DFT results

| formula | space group | case | expt. | functional | result |
|---|---|---|---|---|---|
| Ga3Al3Rh4Ir2 | #47 | +0.8% [100] uniaxial strain | - | r²SCAN | lattice parameter along the a axis 3.021 Å; b lattice parameter 5.964 Å; lattice parameter c 8.967 Å; density 11.16 g/cm^3; mean nearest-neighbor separation 2.590 Å; shortest Al–X distance (X in the first shell) 2.586 Å |
| Pt5Cr | #6 | -1.2% [010] uniaxial strain | - | PBEsol | lattice parameter along the a axis 2.747 Å; b lattice parameter 4.500 Å; lattice parameter c 7.225 Å; density 19.45 g/cm^3; mean nearest-neighbor separation 2.681 Å; shortest Pt–X distance (X in the first shell) 2.638 Å |
| Al2Zr5C3 | #166 | - | - | r²SCAN | lattice parameter along the a axis 3.329 Å; lattice parameter c 51.78 Å; density 5.474 g/cm^3; mean nearest-neighbor separation 2.442 Å |
| Fe2S3N | #6 | - | - | r²SCAN | lattice parameter along the a axis 4.261 Å; b lattice parameter 3.254 Å; lattice parameter c 5.239 Å; density 5.072 g/cm^3; mean nearest-neighbor separation 1.988 Å |
| MoW4Ta2 | #166 | - | - | r²SCAN | lattice parameter along the a axis 4.512 Å; lattice parameter c 19.56 Å; density 17.24 g/cm^3; mean nearest-neighbor separation 2.734 Å; shortest Mo–X distance (X in the first shell) 2.762 Å; largest Mo–ligand distance in the first coordination shell 2.763 Å |
| AlGa2As3 | #36 | -1% [100] uniaxial strain | - | HSE06 | lattice parameter along the a axis 3.965 Å; b lattice parameter 20.85 Å; lattice parameter c 6.596 Å; density 4.765 g/cm^3; mean nearest-neighbor separation 2.447 Å; shortest As–X distance (X in the first shell) 2.443 Å |
| Co3MoW2 | #25 | - | - | r²SCAN | lattice parameter along the a axis 2.671 Å; b lattice parameter 3.537 Å; lattice parameter c 8.238 Å; density 13.66 g/cm^3; mean nearest-neighbor separation 2.545 Å; shortest Mo–X distance (X in the first shell) 2.601 Å |
| Ba2Pd3O5 | Cmmm | at 15 GPa | - | r²SCAN | lattice parameter along the a axis 4.021 Å; b lattice parameter 20.30 Å; density 7.984 g/cm^3; mean nearest-neighbor separation 2.122 Å |
| SnAlFe14 | #65 | +1% (010) biaxial strain | - | PBEsol | lattice parameter along the a axis 5.875 Å; b lattice parameter 7.936 Å; lattice parameter c 8.050 Å; density 8.208 g/cm^3; mean nearest-neighbor separation 2.434 Å; shortest Al–X distance (X in the first shell) 2.468 Å |
| VAu2BaSe4 | #23 | FM spin arrangement | - | PBEsol | lattice parameter along the a axis 6.392 Å; b lattice parameter 7.826 Å; lattice parameter c 8.281 Å; density 7.200 g/cm^3; mean nearest-neighbor separation 2.499 Å |
| AgNiTi4 | #123 | - | - | r²SCAN | lattice parameter along the a axis 2.970 Å; lattice parameter c 10.74 Å; density 6.277 g/cm^3; mean nearest-neighbor separation 2.713 Å; shortest Ti–X distance (X in the first shell) 2.600 Å; largest Ti–ligand distance in the first coordination shell 3.066 Å |
| TaHfS2Se2 | #12 | -2.25% (100) biaxial strain | - | r²SCAN+D3(BJ) | lattice parameter along the a axis 13.62 Å; b lattice parameter 3.451 Å; lattice parameter c 6.010 Å; density 7.514 g/cm^3; mean nearest-neighbor separation 2.514 Å; shortest S–X distance (X in the first shell) 2.469 Å |
| NiPtCoSi3 | #25 | -0.5% (100) biaxial strain | - | r²SCAN | lattice parameter along the a axis 3.756 Å; b lattice parameter 3.777 Å; lattice parameter c 5.700 Å; density 8.153 g/cm^3; mean nearest-neighbor separation 2.320 Å; shortest Ni–X distance (X in the first shell) 2.271 Å |
| IrRuLaAsP | #21 | - | - | r²SCAN | lattice parameter along the a axis 5.700 Å; b lattice parameter 11.54 Å; lattice parameter c 5.710 Å; density 9.516 g/cm^3; mean nearest-neighbor separation 2.532 Å |
| Ga2AlN3 | #36 | -4.5% [001] uniaxial strain | - | PBEsol | lattice parameter along the a axis 9.568 Å; b lattice parameter 5.523 Å; lattice parameter c 4.896 Å; density 5.351 g/cm^3; mean nearest-neighbor separation 1.891 Å; shortest N–X distance (X in the first shell) 1.868 Å |
| HfSSe | #12 | under 6 GPa | - | r²SCAN+D3(BJ) | lattice parameter along the a axis 23.33 Å; b lattice parameter 3.598 Å; lattice parameter c 6.216 Å; density 7.617 g/cm^3; mean nearest-neighbor separation 2.542 Å; shortest Se–X distance (X in the first shell) 2.616 Å |
| Cr2Co3Sn2 | R3m | - | - | PBEsol | lattice parameter along the a axis 4.126 Å; lattice parameter c 19.88 Å; density 8.809 g/cm^3; mean nearest-neighbor separation 2.482 Å; shortest Cr–X distance (X in the first shell) 2.440 Å; largest Cr–ligand distance in the first coordination shell 2.841 Å |
| RuCrV6 | #65 | under 5 GPa | - | r²SCAN | lattice parameter along the a axis 5.880 Å; b lattice parameter 8.346 Å; lattice parameter c 4.127 Å; density 7.523 g/cm^3; mean nearest-neighbor separation 2.521 Å; shortest Ru–X distance (X in the first shell) 2.552 Å |
| Zn2Pb4Se3Te3 | #12 | - | - | r²SCAN | lattice parameter along the a axis 18.79 Å; b lattice parameter 4.296 Å; lattice parameter c 9.083 Å; density 7.309 g/cm^3; mean nearest-neighbor separation 2.874 Å; ∠(a, c) of the conventional cell 101.9 degrees |
| Mg3Be2Se3Te2 | R3m | at 4 GPa | - | r²SCAN | lattice parameter along the a axis 3.774 Å; lattice parameter c 46.88 Å; density 5.023 g/cm^3; mean nearest-neighbor separation 2.630 Å; Mg-site bond length averaged over the 6 nearest neighbours 2.759 Å |
| Co4EuP3 | #123 | +2% (001) biaxial strain | - | PBEsol | lattice parameter along the a axis 3.716 Å; lattice parameter c 7.694 Å; density 7.513 g/cm^3; mean nearest-neighbor separation 2.292 Å; shortest Co–X distance (X in the first shell) 2.181 Å; largest Co–ligand distance in the first coordination shell 2.249 Å |
| GaInSbAs | #25 | - | - | r²SCAN | lattice parameter along the a axis 4.319 Å; b lattice parameter 4.333 Å; lattice parameter c 18.40 Å; density 5.517 g/cm^3; mean nearest-neighbor separation 2.610 Å |
| Fe2Ni5Mn | #139 | -1% (001) biaxial strain | - | PBEsol | lattice parameter along the a axis 3.473 Å; lattice parameter c 14.22 Å; density 8.909 g/cm^3; mean nearest-neighbor separation 2.456 Å; shortest Ni–X distance (X in the first shell) 2.456 Å; largest Ni–ligand distance in the first coordination shell 2.496 Å |
| Li2HgSiS2Se2 | Fmm2 | - | - | HSE06 | lattice parameter along the a axis 7.876 Å; b lattice parameter 8.041 Å; lattice parameter c 11.25 Å; density 4.331 g/cm^3; mean nearest-neighbor separation 2.300 Å |
| Ta2Bi2MnO9 | #36 | - | - | PBE+U | lattice parameter along the a axis 25.39 Å; b lattice parameter 5.393 Å; lattice parameter c 5.492 Å |
| Ag4Sn3Se8 | R-3m | -0.8% biaxial strain in the (11-20) plane | - | r²SCAN | lattice parameter along the a axis 7.923 Å; lattice parameter c 20.35 Å; density 6.340 g/cm^3; mean nearest-neighbor separation 2.666 Å; shortest Sn–X distance (X in the first shell) 2.721 Å; largest Sn–ligand distance in the first coordination shell 2.765 Å |
| HgSn2Pb2S5 | #8 | Cm chemical order, 14% hetero-pairs | - | r²SCAN | lattice parameter along the a axis 7.345 Å; b lattice parameter 4.200 Å; lattice parameter c 16.77 Å; density 6.504 g/cm^3; mean nearest-neighbor separation 2.653 Å |
| Cu3W | #225 | - | - | r²SCAN | lattice parameter along the a axis 5.863 Å; density 12.34 g/cm^3; mean nearest-neighbor separation 2.539 Å; shortest Cu–X distance (X in the first shell) 2.539 Å; largest Cu–ligand distance in the first coordination shell 2.539 Å |
| Cr2Ti3C2N3 | #107 | under 8 GPa | - | PBEsol | lattice parameter along the a axis 2.920 Å; lattice parameter c 20.70 Å; density 5.903 g/cm^3; mean nearest-neighbor separation 2.038 Å; shortest Ti–X distance (X in the first shell) 2.048 Å; largest Ti–ligand distance in the first coordination shell 2.135 Å |
| Ca3GeO | #74 | -1% [100] uniaxial strain | Ca3GeO (Imma): a = 6.676, b = 9.441, c = 6.676 Å (single crystal, 100 K, single-crystal XRD, on the paper's own axes) | HSE06 | lattice parameter along the a axis 6.599 Å; b lattice parameter 9.444 Å; lattice parameter c 6.698 Å; density 3.323 g/cm^3; mean nearest-neighbor separation 2.511 Å; shortest Ca–X distance (X in the first shell) 2.357 Å |
| GaZnF5 | #71 | -1.5% [100] uniaxial strain | - | HSE06 | lattice parameter along the a axis 3.656 Å; b lattice parameter 6.364 Å; lattice parameter c 7.590 Å; density 4.327 g/cm^3; mean nearest-neighbor separation 1.879 Å; shortest F–X distance (X in the first shell) 1.828 Å |
| Ni2CuSn4 | R-3m | +2% biaxial strain in the (0001) plane | - | r²SCAN | lattice parameter along the a axis 4.263 Å; lattice parameter c 25.56 Å; density 8.121 g/cm^3; mean nearest-neighbor separation 2.585 Å; shortest Cu–X distance (X in the first shell) 2.473 Å; largest Cu–ligand distance in the first coordination shell 2.788 Å |